formula & symmetry & case & functional & remark & highest Γ-point phonon frequency [cm⁻¹] & measured \\
\hline
KCdIrH$_6$ & #216 & - & N12 & without LO-TO splitting & 2052 & - \\
nitrogen (N) & #15 & at 6 GPa & r2SCAN+D3(BJ) & without LO-TO splitting & 2509 & N2 (Pa-3) at ambient pressure: highest zone-centre phonon = 2328 cm⁻¹ (Raman) \\
magnesium hafnate (MgHfO$_3$) & #12 & - & DFT (PBEsol) & without LO-TO splitting & 718 & - \\
Cu$_3$NiAl$_8$ & #221 & on the lattice of NiPt3Al8 & HSE06 hybrid DFT & without LO-TO splitting & 294 & - \\
Al$_3$GaC$_2$O$_2$ & #42 & -0.8% uniaxial strain along [010] & r2SCAN meta-GGA & without LO-TO splitting & 825 & - \\
Ti$_2$TaRh & #123 & - & PET-OMat-S (machine-learned potential) & without LO-TO splitting & 258 & - \\
CaAlF$_6$ & #225 & +0.75% uniaxial strain along [111] & DFT (PBEsol) & without LO-TO splitting & 581 & - \\
TaW2Mo & Imm2 & - & HSE06 hybrid DFT & doubtful: differences from other cells or methods may come from unequal k-meshes, smearings or other settings; without LO-TO splitting & 257 & - \\